We ran PET-OMAD-S (machine-learned potential) on YScN2 [C2/m] and found that its shear modulus (Hill average) is 131.6 GPa and its Young's modulus (Hill average) is 314.1 GPa.
We ran SevenNet-0 (machine-learned potential) on Nb2MnCoSb2 [#160] and found that its shear modulus (Hill average) is 32.82 GPa, its Young's modulus (Hill average) is 91.84 GPa, its elastic constant C11 is 200.6 GPa, its elastic constant C12 is 129.7 GPa, its elastic constant C13 is 135.5 GPa and its elastic constant C33 is 169.0 GPa.
When Ga5AlN6 [#146] is calculated with GFN1-xTB (tight binding), the shear modulus (Hill average) is 51.98 GPa, the Young's modulus (Hill average) is 132.4 GPa, the elastic constant C11 is 174.2 GPa, the elastic constant C12 is 64.72 GPa, the elastic constant C13 is 50.31 GPa and the elastic constant C33 is 199.1 GPa.
We ran PET-OMat-S (machine-learned potential) on In4PAs3 [#121] and found that its shear modulus (Hill average) is 27.20 GPa, its Young's modulus (Hill average) is 69.09 GPa, its highest zone-centre vibration of the computed cell is 293.9 cm⁻¹, its energy relative to the P-4m2 order is -0.763 meV/atom, its Poisson's ratio (Hill average) is 0.270 and its Vickers hardness (empirical estimate) is 4.107 GPa.
We ran PET-OMat-S (machine-learned potential) on ZrPdSi2 [#123] and found that its shear modulus (Hill average) is 26.94 GPa, its Young's modulus (Hill average) is 75.76 GPa, its elastic constant C11 is 152.0 GPa, its elastic constant C12 is 145.6 GPa, its elastic constant C13 is 100.3 GPa and its elastic constant C33 is 217.1 GPa.
We ran MACE-MPA-0 (machine-learned potential) on BiRuO3 [R3m] and found that its shear modulus (Hill average) is 42.71 GPa, its Young's modulus (Hill average) is 114.3 GPa, its elastic constant C11 is 179.8 GPa, its elastic constant C12 is 97.84 GPa, its elastic constant C13 is 85.44 GPa and its elastic constant C33 is 163.1 GPa.
When CoPt2Cu [#10] is calculated with MACE-MPA-0 (machine-learned potential), the shear modulus (Hill average) is 81.66 GPa, the Young's modulus (Hill average) is 217.1 GPa, the Poisson's ratio (Hill average) is 0.329, the longitudinal speed of sound in a polycrystal is 4.577 km/s, the transverse speed of sound in a polycrystal is 2.309 km/s and the elastic Debye temperature is 320.6 K.
We ran PET-OMat-S (machine-learned potential) on Ag12Sn3Sb [Pmm2] and found that its shear modulus (Hill average) is 16.69 GPa, its Young's modulus (Hill average) is 46.57 GPa, its Poisson's ratio (Hill average) is 0.395, its longitudinal speed of sound in a polycrystal is 3.196 km/s, its transverse speed of sound in a polycrystal is 1.332 km/s and its elastic Debye temperature is 166.5 K.
In the lab, Cu (Fm-3m) shows a shear modulus of 46 GPa (298 K, annealed), a Young's modulus of 130 GPa (soft), a C11 of 169 GPa (cubic, 298 K), a C12 of 122 GPa (cubic, single crystal, 298 K, adiabatic), a C44 of 75.4 GPa (at room temperature, by averaging published measurements, on single crystals) and a Poisson's ratio of 0.34 (fcc, 298 K). When fcc Cu is calculated with EAM (force field), the shear modulus (Hill average) is 46.16 GPa, the Young's modulus (Hill average) is 124.7 GPa, the elastic constant C11 is 167.4 GPa, the elastic constant C12 is 124.5 GPa, the elastic constant C44 is 76.58 GPa and the Poisson's ratio (Hill average) is 0.350.
We ran PBE on zinc blende SiGe and found that its shear modulus (Hill average) is 55.32 GPa, its Young's modulus (Hill average) is 133.1 GPa and its energy relative to the Pmna structure is 12.16 meV/atom.
When Ga6Al2NAs7 [#156] is calculated with GFN1-xTB (tight binding), the shear modulus (Hill average) is 27.51 GPa, the Young's modulus (Hill average) is 71.90 GPa, the elastic constant C11 is 101.0 GPa, the elastic constant C12 is 50.13 GPa, the elastic constant C13 is 32.83 GPa and the elastic constant C33 is 124.5 GPa.
When Fe8Co7Ni [P4/mmm] is calculated with EAM (force field), the shear modulus (Hill average) is 64.81 GPa, the Young's modulus (Hill average) is 173.5 GPa, the elastic constant C11 is 209.9 GPa, the elastic constant C12 is 164.0 GPa, the elastic constant C13 is 164.0 GPa and the elastic constant C33 is 209.7 GPa.